First-principles data

At the PET-OMAD-S (machine-learned potential) level, rhombohedral ordered Cd0.6Zn0.4S0.2Te0.8 (space group R3m) shows a volume per atom of 30 Å³/atom.

According to HSE06, HfV2SiC4 (space group P3m1) (at 4 GPa) has a N(E) within ~0.2 eV of EF of 0.225 states/eV per atom.

According to rev-vdW-DF2, orthorhombic Sb2Se3 (space group Pnma) (+3% shear strain between [001] and [010]) has a CBM effective mass of 0.40 mₑ. Measurements on unstrained Sb2Se3 (Pnma) find an electron mass of 2.2 m_e.

According to PBEsol, orthorhombic ordered Mg0.75Zn0.25S0.25Te0.25Se0.5 (space group Amm2) (at the lattice parameters of Cd3ZnSTeSe2) has an average nearest-neighbor distance of 2.565 Å and a Mg-site bond length averaged over the 4 nearest neighbours of 2.636 Å.

At the HSE06+D3 level, GeH3Cl (space group Cmc21) (-2% biaxial strain in the (001) plane) shows a unit-cell parameter a of 7.088 Å, a lattice constant b of 5.484 Å, a unit-cell edge length c of 8.514 Å, a density of 2.230 g/cc, an average nearest-neighbor distance of 1.651 Å and a minimum distance from H to its nearest neighbors of 1.514 Å.

According to MACE-MPA-0 (machine-learned potential), Zn3In3Si2TaO14 (space group P321) (remark: without LO-TO splitting) has a maximum zone-center phonon frequency (no LO-TO splitting) of 966 cm-1.

According to r2SCAN, tetragonal TiCaO3 (space group I4/mcm) (-1.5% uniaxial deformation along [110]) has a volume per atom of 11 Å³/atom. Experiment gives unstrained TiCaO3 (I4/mcm) a volume of 11.76 Å³/atom (298 K, diffraction).

According to PBEsol+DMFT, tetragonal ordered YTa0.5Nb0.5Sn (space group P-4m2) (shear strain of +4.5% between the [110] and [001] directions) has a largest screened d-shell local moment in the paramagnetic phase of 0.101 μ_B, a largest equal-time local magnetic moment of any d shell of 1.729 μ_B and a QP mass enhancement of 1.022.

At the LDA level, cubic CoMn2Cr (space group Fm-3m) (remark: doubtful) shows a N(E) within ~0.2 eV of EF of 0.641 states/eV per atom, an average vF of 2.748 10⁵ m/s, a degree of spin polarisation around EF of 30.24 %, a largest local spin magnetic moment μ_spin of 1.989 μ_B, a magnetocrystalline anisotropy K per atom (K > 0 for an easy axis) of 0.000 meV per atom and a magnetocrystalline anisotropy energy per unit volume (positive values favor an easy axis) of 0.000 MJ/m³.

At the HSE06 level, hexagonal Au2Nb (space group P6/mmm) (under biaxial strain of -3% in the (11-20) plane) shows a N(E) within ~0.2 eV of EF of 0.196 states/eV per atom.

According to MS-PBEl, rock-salt CoN has a N(E) within ~0.2 eV of EF of 0.496 states/eV per atom, an average vF of 3.116 10⁵ m/s, a largest local spin magnetic moment μ_spin of 0.000 μ_B and a ΔE relative to the ZB phase of 67.38 meV per atom.

According to r²SCAN+D3(BJ), triclinic C6H3I2NO3 (space group P-1) has an enthalpy of formation of -0.2 eV atom⁻¹.

According to PBEsol, tetragonal Gd3Se2F4 (space group I4/mmm) has a C13 of 57.77 GPa, a C33 of 130.3 GPa, a C44 of 24.68 GPa, a largest local spin magnetic moment μ_spin of 6.746 μ_B, a Poisson's ratio (Hill) of 0.308 and a vL (polycrystal) of 4.252 km/s.

According to r²SCAN+SOC, beta-TaNO (space group P2_1/c) has a CBM effective mass of 0.90 mₑ.

At the PBEsol+DMFT level, orthorhombic ordered La2Ni2GeAs0.5P0.5 (space group Imm2) shows a largest screened d-shell local moment in the paramagnetic phase of 0.082 μ_B, a largest equal-time local magnetic moment of any d shell of 1.010 μ_B and a QP mass enhancement of 1.213.

According to r²SCAN+D3(BJ), C7H8N4Te (space group P21) (-3% biaxial strain in the (010) plane, other dimensions held) (remark: doubtful) has a directional harmonic mean hole mass ⟨1/mh*⟩⁻¹ of 3.333 mₑ.

At the PBEsol level, monoclinic TbNaO2 (space group C2/m) (P2/m ordered phase, 50% dissimilar pairs) shows a density of 6.401 g/cc and an average nearest-neighbor distance of 2.351 Å.

At the HSE06 level, orthorhombic PdNb3Ta2 (space group Cmmm) shows a Debye temperature ΘD from the average sound velocity of 265.8 K.

According to r2SCAN, monoclinic Al3Ga2O8 (space group C2/m) has a volume per atom of 10 Å³/atom.

At the PET-MAD-S 1.6 (machine-learned potential) level, orthorhombic SnCu2Te3 (space group Cmc2_1) shows a K0 of 49 GPa.

At the HSE06 level, Ag3AsO4 (space group R3c) (+1% uniaxial strain along [11-20]) shows a theoretical bandgap of 1.3 eV. In the lab, Ag3AsO4 (P-43n) shows an optical gap of 1.55 eV (from a Tauc plot for direct transitions, at an unstated temperature, by diffuse reflectance, on a powder).

At the WC level, cubic AgSr2Sb (space group Fm-3m) shows an enthalpy of formation of -0.7 eV atom⁻¹.

According to PBEsol+DMFT, rhombohedral InMn3Zr2 (space group R-3m) (at 5 GPa) has a largest screened d-shell local moment in the paramagnetic phase of 1.059 μ_B, a largest equal-time local magnetic moment of any d shell of 2.301 μ_B and a QP mass enhancement of 2.064.

At the r2SCAN level, trigonal Mg5CaAs4 (space group P-3m1) (+2% biaxial (0001) strain at constant perpendicular cell length) shows a CBM effective mass of 0.38 mₑ.